Within LDA, Cd₅SSe₃Te (R3m) is found to have a V/N of 22.3 Å3/atom.

wurtzite CdTe was studied in bond-order (force field), where its V/N equals 34.1 Å3/atom. Measurements on CdTe (F-43m) find a volume of 34.01 Å³/atom (diffraction).

SrZnSi (P6₃/mmc) was studied in PET-OMat-S (machine-learned potential), where its V/N equals 24.3 Å3/atom.

Hf₂ZrCN₂ (P3m1) (+3% uniaxial strain along [11-20]) was studied in r2SCAN, where its V/N equals 12.3 Å3/atom.

Zr₃O (R-3c) was studied in r2SCAN, where its V/N equals 18.0 Å3/atom. Measurements on Zr3O (R-3c) find a volume of 17.83 Å³/atom (diffraction).

Within vdW-DF3-opt1, Cr4Ga (I4/m) is found to have a V/N of 11.7 Å3/atom.

Hf₂RuRh (Fm-3m) was studied in PET-OMAD-S (machine-learned potential), where its V/N equals 16.7 Å3/atom.

GaAlBAs3 (P3m1) (at 10 GPa) was studied in r2SCAN, where its V/N equals 18.0 Å3/atom.

CGe₇ (P3m1) was studied in PBEsol, where its V/N equals 20.0 Å3/atom.

Within r2SCAN, Ga5N2As2Sb (R3m) is found to have a V/N of 19.1 Å3/atom.

In₃Al₂P₄As (Imm2) was studied in PET-OMAD-S (machine-learned potential), where its V/N equals 23.8 Å3/atom.

Within PBEsol, TaPd (P4/nmm) (+0.8% uniaxial strain along [100]) is found to have a V/N of 16.1 Å3/atom.